DFT results

InAlP2 [P3m1], +2% biaxial strain in the (11-20) plane, other dimensions held; GW (G₀W₀@PBE); calculated lowest direct bandgap 1.992 eV [lab value: Al0.5In0.5P (alloy, F-43m): smallest direct gap = 2.61 eV (film, 6e+17 carriers per cm³, p-type cladding layer in laser structure, photoreflectance)]
ordered Sn0.125Si0.875 [P-43m, no. 215], +1% biaxial (001) strain at constant perpendicular cell length; GW (G₀W₀@PBEsol); calculated lowest direct bandgap 0.584 eV
TlCl [Fm-3m, no. 225]; GW (G₀W₀@PBE); calculated lowest direct bandgap 3.937 eV [lab value: TlCl (Pm-3m): smallest direct gap = 3.42 eV]
gamma-Zn3P2O8 [P21/c], +4.5% shear strain between [001] and [010]; HSE06 hybrid DFT; calculated lowest direct bandgap 5.699 eV
PbF2 [P212121, no. 19], +2.25% [100]/[010] shear strain; B3LYP; calculated lowest direct bandgap 6.013 eV [lab value: unstrained PbF2 (cubic, Fm-3m): band gap = 5.0 eV]
CdZnSSe [P3m1, no. 156], uniaxially strained by +3.6% along [0001]; HSEsol; calculated lowest direct bandgap 1.353 eV [lab value: Cd0.5Zn0.5S0.5Se0.5 (wurtzite, P63mc): band gap = 2.43 eV (film, 300 K, optical transmission)]
LiAgF2 [R-3m, no. 166]; PBE0@PBE; calculated lowest direct bandgap 5.669 eV
trirutile CoTa2O6, AFM, alternating (001) planes; revTPSS; calculated lowest direct bandgap 1.331 eV [lab value: CoTa2O6 (P42/mnm): optical gap = 3.22 eV (taking the gap as direct, at an unstated temperature, by diffuse reflectance, on a powder)]
ScLuAl2O6 [Pmma], at 4 GPa; DFT (PBEsol); calculated lowest direct bandgap 3.706 eV
HfPtS4 [P2/m]; PBE+D3(BJ); calculated lowest direct bandgap 0.915 eV
ordered Sc0.5In0.5N [P4/mmm, no. 123]; GW (G₀W₀@PBE); calculated lowest direct bandgap 1.513 eV
wurtzite AlN [P63mc]; GW (G₀W₀@PBE); calculated lowest direct bandgap 5.786 eV [lab value: band gap = 6.2 eV (wurtzite, 298 K)]
cubic NaTaO3 [Pm-3m, no. 221], uniaxially strained by +1.5% along [001]; DFT (PBE); calculated lowest direct bandgap 2.987 eV [lab value: unstrained NaTaO3 (orthorhombic perovskite, Pnma): band gap = 4.0 eV]
K4ZnP2 [C2221, no. 20], +4.5% biaxial (001) strain at constant perpendicular cell length; DFT (PBEsol); calculated lowest direct bandgap 0.939 eV
Ba2AlTaO6 [P4/mmm], +5.4% shear strain between [100] and [001]; HSE06@PBE; calculated lowest direct bandgap 3.054 eV
rutile TiO2 [P42/mnm, no. 136], +1.5% [100]/[001] shear strain; GW (G₀W₀@PBE); calculated lowest direct bandgap 3.128 eV [lab value: unstrained TiO2 (rutile, P42/mnm): smallest direct gap = 3.2 eV]